DFT results

## rhombohedral rubidium germanium chloride (RbGeCl3) [R-3]
DFT-HSE06 results
calculated band-gap energy: 5.15 eV
experiment: RbGeCl3 (P21/m): optical gap 3.9 eV (powder, UV-visible absorption edge)

## tetragonal Sn2CuPd9 [P4/mmm]
DFT-r2SCAN results
lattice parameter a: 3.990 Å
unit cell dimension c: 11.67 Å
D_calc: 11.25 g/cc
mean nearest-neighbour (NN) spacing: 2.763 Å
shortest bond length from Sn to its first coordination sphere: 2.794 Å
largest Sn–ligand distance in the first coordination shell: 2.851 Å

## Ba3SrTaNbO9 [P3m1], +3% biaxial strain in the (0001) plane, other dimensions held
G0W0+BSE results
binding energy of the lowest zero-momentum exciton: 0.799 eV
lowest bright exciton energy: 4.638 eV
refractive index n at 589 nm with electron-hole interaction: 2.074

## monoclinic yttrium disulfide (YS2) [P21/c]
r2SCAN+SOC results
remark: doubtful
harmonic mean of the directional hole effective masses: 0.286 m₀

## tetragonal Bi2ScHf3 [P-4m2]
PET-OMat-S (machine-learned potential) results
ΔHf: -0.09 eV per atom

## tetragonal RuTa7 [I4/mmm]
DFT-PBEsol results
frequency of the lowest Γ-point optical mode (negative values denote imaginary frequencies): 109.7 cm-1

## orthorhombic HgLi2Br4 [Aem2]
DFT-r2SCAN results
V/N: 29.3 A^3/atom

## orthorhombic Sr3BaO8 [Fmmm], -2% [001] uniaxial strain
DFT-HSE06 results
calculated Eg^dir: 4.206 eV
strain energy per atom: 3.866 meV/atom
uniaxial tensile stress (negative in compression): -3.888 GPa

## tetragonal Pt9FeV2 [P4/mmm]
BLYP results
D(E) averaged from about 0.4 eV below to about 0.4 eV above EF: 1.167 states/eV per atom
electron spin polarization in an energy window around EF: 13.68 %
maximum local spin moment: 3.194 Bohr magnetons

## Cu4NiAl5 [P4/mmm]
PET-OMat-S (machine-learned potential) results
G_VRH: 27.69 GPa
VRH Young's modulus: 77.24 GPa
C11: 144.5 GPa
C12: 121.9 GPa
C13: 121.1 GPa
C33: 118.9 GPa

## monoclinic Mn3LiO6 [C2/m]
DFT-PBEsol results
ΔHf: -1.80 eV per atom

## triclinic C16H10ZnN4O2 [P-1]
rVV10 results
harmonic mean of the directional hole effective masses: 2.591 m₀